Simulation summary

formula	symmetry	case	experimental value	method	remark	calculated smallest direct gap [eV]
berlinite aluminium orthophosphate	P3221, no. 154	+2.25% [0001]/[11-20] shear strain	-	HSE06@PBE	-	7.559
Ga5AlPAs5	P3m1, no. 156	-	-	PBE	-	0.488
molybdic anhydride	Cmcm, no. 63	+1.2% [100]/[001] shear strain	MoO3 (orthorhombic alpha-MoO3, Pnma): smallest direct gap 3.2 eV (nanostructure, diffuse reflectance spectroscopy)	rev-vdW-DF2	doubtful: the gap is so narrow that the bands may be crossed or inverted	0.879
Sn3S2Se4	C2/m, no. 12	-	-	PBE0@PBE	-	1.979
Sn2SSe	-	sheet, +2.4% uniaxial strain along a shortest lattice vector	-	rev-vdW-DF2	-	1.054
Na2H2SbCl	Pm	-	-	HSE06@PBE	-	1.407
Rh2O3(II)-type gallium sesquioxide	-	-	Ga2O3 (β, C2/m): smallest direct gap 4.9 eV (ARPES)	GLLB-SC	-	4.669
WMoO6	-	sheet, +2.4% biaxial strain in its plane	-	HSE06@PBE	-	4.450